Simulation summary

Task: estimate the DFT (LDA) result for GeSi5 (C2/m).
Answer: volume 20.1 Å³ per atom

Q: What does DFT (r2SCAN) give for Ga3N2As (P3m1) (-1% biaxial strain in the (0001) plane)?
A: The volume is 14.5 Å³ per atom.

Q: What does DFT (PBEsol) give for ordered In0.5Ga0.5S (Pmn21)?
A: The volume is 21.4 Å³ per atom.

Q: What does PET-OMat-S (machine-learned potential) give for ordered Ta0.4Nb0.6N (R-3m) (at 20 GPa)?
A: The volume is 10.3 Å³ per atom.

Q: What does PBE+D3(BJ) give for ordered WS0.5Se1.5 (P3m1)?
A: The volume is 19.2 Å³ per atom.

Q: What does DFT (PBEsol) give for Zr3SiO4 (Imm2)?
A: The volume is 12.4 Å³ per atom.

Task: estimate the DFT (PBEsol) result for Fe4O5 (Cmcm).
Answer: volume 9.3 Å³ per atom
In experiments on it, the volume is 9.94 Å³/atom (diffraction).

Q: What does DFT (LDA) give for Ge2Y2Te5 (P-3m1)?
A: The volume is 29.3 Å³ per atom.

Task: estimate the DFT (r2SCAN) result for Pb2ZrTiO6 (P4/mmm).
Answer: volume 13.3 Å³ per atom

Q: What does DFT (r2SCAN) give for Cu2CdSnO4 (C2/m) (-0.75% biaxial strain in the (001) plane)?
A: The volume is 13.9 Å³ per atom.

Q: What does PBE+D3(BJ) give for ordered TiI1.5Br1.5 (Pm)?
A: The volume is 30.9 Å³ per atom.

Q: What does PBE+U give for In2CrO3 (Pnma)?
A: The volume is 14.1 Å³ per atom.

Task: estimate the DFT (PBEsol) result for CaPbZr2O6 (P4mm).
Answer: volume 14.2 Å³ per atom

Q: What does DFT (PBEsol) give for Cu2PdSn (P21/m) (-0.5% biaxial strain in the (001) plane)?
A: The volume is 14.4 Å³ per atom.

Q: What does MACE-MPA-0 (machine-learned potential) give for TiGeO4 (F-43m)?
A: The volume is 23.1 Å³ per atom.

Task: estimate the MACE-MPA-0 (machine-learned potential) result for TiSiO4 (Pmma).
Answer: volume 20.7 Å³ per atom

Task: estimate the rev-vdW-DF2 result for HfPtS4 (P2/m) (+2.4% biaxial strain in the (100) plane).
Answer: volume 20.9 Å³ per atom

Q: What does DFT (PBE) give for In2Ga3AlN6 (P3m1) (+0.8% biaxial strain in the (11-20) plane)?
A: The volume is 13.1 Å³ per atom.

Q: What does AM05 give for TaVSe5 (P2/m)?
A: The volume is 27.3 Å³ per atom.

Q: What does DFT (LDA) give for SiSe2 (P-3m1)?
A: The volume is 20.5 Å³ per atom.
When SiSe2 (Ibam) is measured, the volume is 28.25 Å³/atom (diffraction).

Q: What does DFT (r2SCAN) give for L12 Pd3Au?
A: The volume is 15.6 Å³ per atom.

Task: estimate the PET-OMat-S+D3(BJ) (machine-learned potential) result for 1T-HfSe2 (P-3m1) (-1% uniaxial strain along [11-20]).
Answer: volume 24.1 Å³ per atom

Task: estimate the PBE+U result for AgCoNbO4 (P4322).
Answer: volume 13.0 Å³ per atom

Q: What does DFT (PBE) give for IrCo3Si4 (R3)?
A: The volume is 11.6 Å³ per atom.